Formula; Symmetry; System; Method; Remark; Result; experiment
VMoSi3Ge; Cm; +4.5% biaxial strain in the (100) plane; DFT (r2SCAN); -; lowest optical phonon at the zone centre (negative if imaginary) 150.3 cm⁻¹; -
NbNi2; Cmcm; biaxially strained by +1.6% in the (001) plane; SevenNet-0 (machine-learned potential); -; volume 13 Å³ per atom; -
CaPd2Sn; R-3m; +3% strain applied along the [1-100] axis; PET-OMat-S (machine-learned potential); without LO-TO splitting; highest zone-center phonon frequency 215 cm⁻¹; -
double perovskite Sr2AlTaO6; Fm-3m; [001] axis strained by +2.4%, remaining dimensions unchanged; DFT (r2SCAN); -; lowest optical phonon at the zone centre (negative if imaginary) 10.77 cm⁻¹; -
Zr4TiAg; P4/mmm; -; PET-OMat-S (machine-learned potential); -; volume 21 Å³ per atom; -
Cd4Pb2SSe5; P3m1; -; DFT (r2SCAN); -; "density 5.727 g/cm³; mean distance to the nearest neighbour 2.700 Å; lattice constant a 4.332 Å; lattice constant c 23.03 Å; mean distance from the Pb site to its 4 nearest neighbours 2.933 Å"; -
MoGeO2; C2/m; constrained to the MoSnO2 lattice; LDA+SOC; -; calculated band gap 0.0 eV; -
Mg2Bi2AsP; C2; -; WC; doubtful: it includes the strain energy of another functional's geometry; formation energy -0.2 eV per atom; -
HfCuGa5; P4/mmm; -; DFT (PBEsol); -; resistivity at 300 K 24 μΩ cm; -
In4N2AsSb; Pmm2; -; DFT (r2SCAN); -; formation energy 0.1 eV per atom; -
Zn6S3Se2Te; P31m; -; DFT (PBEsol); without LO-TO splitting; highest zone-center phonon frequency 303 cm⁻¹; -
WMn2Pt; P4/mmm; -0.8% strain applied along the [110] axis; DFT (LDA); -; volume 13 Å³ per atom; -
Ta2Mo; P4/nmm; -; DFT (PBEsol); -; volume 17 Å³ per atom; -
Li2CuBi; Cmcm; -; DFT (PBEsol); -; "density of states within about 0.2 eV of the Fermi level 0.064 states/eV per atom; shear modulus (Hill average) 18.59 GPa; Young's modulus (Hill average) 47.03 GPa; Poisson's ratio (Hill average) 0.265; longitudinal speed of sound in a polycrystal 3.063 km/s; transverse speed of sound in a polycrystal 1.732 km/s"; -
HfMoZrCN2; Cmcm; -; PBEsol+DMFT; -; "largest lasting moment of a d shell in the paramagnet 0.530 μB; largest instantaneous moment of a d shell 1.786 μB; mass enhancement of the quasiparticles 1.383"; -
CoPt2Pd2; I4mm; constrained to the CoPt2Ni2 lattice; DFT (PBEsol); -; calculated band gap 0.0 eV; -
InSbS3; Cmc21; +1.2% uniaxial strain along [010]; r2SCAN+D3(BJ); -; volume 24 Å³ per atom; -
Ga3AlAsSb3; P3m1; -3% uniaxial strain along [11-20]; hybrid DFT (HSE06); -; "energy relative to the unstrained cell 7.577 meV/atom; uniaxial stress, positive in tension -3.004 GPa"; -
YNb2Ge2; I4/mmm; -; DFT (PBEsol); without LO-TO splitting; highest zone-center phonon frequency 282 cm⁻¹; -
BaSr3Co2Pd2N2; Fmmm; biaxially strained by +1% in the (010) plane; DFT (PBEsol); -; "density of states within about 0.2 eV of the Fermi level 0.440 states/eV per atom; energy relative to the unstrained cell 2.612 meV/atom; mean in-plane stress, positive in tension 2.020 GPa"; -
Ag2CuVTe4; P-42m; -; DFT (PBEsol); doubtful; "mean electronic relative permittivity 10.40; long-wavelength refractive index (mean over directions) 3.225"; -
cuprite Cu2O; -; biaxially strained by +2% in the (110) plane; PBEsol+U; -; volume 12 Å³ per atom; unstrained Cu2O (Pn-3m): volume = 12.96 Å³/atom (diffraction)
NaLi4NBr2; R-3m; -; r2SCAN+D4; doubtful: it includes the strain energy of another functional's geometry; formation energy -1.2 eV per atom; -
Ag2CdGeS4; I-4; (001) plane strained biaxially by +2.25%, remaining dimensions unchanged; hybrid DFT (HSE06); -; calculated band gap 1.9 eV; unstrained Ag2CdGeS4 (orthorhombic): band gap = 2.32 eV